Computed values

r2SCAN run on α-quartz beryllium fluoride in P3_121, trigonal finished: theoretical E_g = 9.53 eV
revPBE run on nickel oxide, 2D sheet, +1.6% uniaxial strain in its plane, at right angles to a shortest lattice vector finished: net spin moment = 0.60 μB/atom
BLYP run on chromium(III) oxychloride, 2D sheet finished: ionization potential (IP) = 5.59 eV
PBEsol run on strontium zirconium tin oxide Sr2ZrSnO6 in P4/m, tetragonal, +1% biaxial strain in the (110) plane, other dimensions held finished: directionally averaged hole effective mass (harmonic mean) = 1.148 m₀, strain energy = 2.970 meV per atom, average of the two in-plane principal stresses (tension taken as positive) = 3.796 GPa
PBE run on Ni2MnSi in Fm-3m finished: V/N = 11.6 Å^3/atom
EAM (force field) run on intermetallic PdPtNi2 in R-3m, rhombohedral (remark: without LO-TO splitting) finished: top zone-centre optical mode = 258 cm⁻¹
LDA run on B4Ge in R-3m, rhombohedral finished: V/N = 9.3 Å^3/atom
rev-vdW-DF2 run on CuGeO2 in Cm, monoclinic finished: theoretical E_g = 0.00 eV
PBEsol run on Ti4AlC2Sn in P-6m2, +4.5% shear strain between [11-20] and [0001] finished: electronic density of states near the Fermi level (within about 0.2 eV) = 0.356 states/eV per atom, strain energy = 9.843 meV per atom, shear stress = 4.910 GPa
LAK run on HfTiSi2O8 in Immm finished: theoretical E_g = 1.92 eV
revPBE run on SiGe3O8 in P3m1, trigonal finished: theoretical E_g = 2.94 eV
PET-OMat-S (machine-learned potential) run on cubic silver oxide in Pn-3m, cubic, +0.8% uniaxial strain along [110] finished: wavenumber of the lowest-lying optical phonon at the Brillouin zone centre (negative if imaginary) = 35.53 cm⁻¹
LDA run on dicobalt boride in I4/mcm, tetragonal, +3% biaxial strain in the (001) plane, other dimensions held finished: electronic density of states near the Fermi level (within about 0.2 eV) = 1.249 states/eV per atom, spin polarization near E_F = -49.04 %, maximum local spin moment = 0.784 Bohr magnetons, strain energy = 33.02 meV per atom, average of the two in-plane principal stresses (tension taken as positive) = 20.00 GPa; vs observed: unstrained Co2B (I4/mcm): ordered moment = 0.81 μB (single crystal, for Co, magnetometry)
PET-OMat-S+D3(BJ) (machine-learned potential) run on Zr4S5Se3 in P3m1, trigonal finished: wavenumber of the lowest-lying optical phonon at the Brillouin zone centre (negative if imaginary) = 21.48 cm⁻¹
MS2 run on SnSSe in P63mc finished: density of states at the Fermi energy = 0.358 states/eV per atom
PBE+D4 run on intermetallic Ag2Cd in I4/mmm, tetragonal (remark: doubtful) finished: average electron speed at the Fermi level = 14.01 10⁵ m/s